DFT results

With DFT (PBEsol), we obtain for CuAg4Zn4 (I4/mmm) a mean atomic volume of 14.8 Å3/atom.

Calculations on orthorhombic RuSi (Pmmn, #59) with DFT (PBEsol) yield a mean atomic volume of 13.0 Å3/atom.

With r2SCAN meta-GGA, we obtain for orthorhombic Zn₂SnGeAs₄ (Ama2, #40) a mean atomic volume of 24.0 Å3/atom.

In experiments on unstrained Li3TaO4 (C2/c), the volume is 9.39 Å³/atom (diffraction). With MACE-MPA-0 (machine-learned potential), we obtain for β-Li₃TaO₄ (-1% uniaxial strain along [100]) a mean atomic volume of 9.7 Å3/atom.

With TM, we obtain for TiRu2Si (Fm-3m) (+1% uniaxial strain along [110]) a mean atomic volume of 13.3 Å3/atom.

In experiments on LaFeO3 (Pnma), the volume is 12.11 Å³/atom (diffraction). Calculations on tetragonal LaFeO₃ (P4/mbm, #127) with r2SCAN meta-GGA yield a mean atomic volume of 12.1 Å3/atom.

Measurements on unstrained AgAlO2 (P63/mmc) find a volume of 11.09 Å³/atom (diffraction). Calculations on delafossite AgAlO2 (R-3m) (-0.75% uniaxial strain along [11-20]) with DFT (PBEsol) yield a mean atomic volume of 10.9 Å3/atom.

With PET-OMat-S (machine-learned potential), we obtain for hexagonal Cu₂SnBi (P6̄m2, #187) a mean atomic volume of 20.6 Å3/atom.

Calculations on trigonal RbFeO₆I (P312, #149) (at 5 GPa) with PBEsol+U (remark: doubtful) yield a mean atomic volume of 14.6 Å3/atom.

Calculations on Cs2LiRhF6 (Fm-3m) with rSCAN yield a mean atomic volume of 15.7 Å3/atom.

With PBE0-1/3, we obtain for IrAsTe (Pmn21) a mean atomic volume of 20.1 Å3/atom.

Calculations on tetragonal Sr₂Pt₄Si₃ (I4̄m2, #119) (-3% biaxial strain in the (100) plane) with LAK yield a mean atomic volume of 19.6 Å3/atom.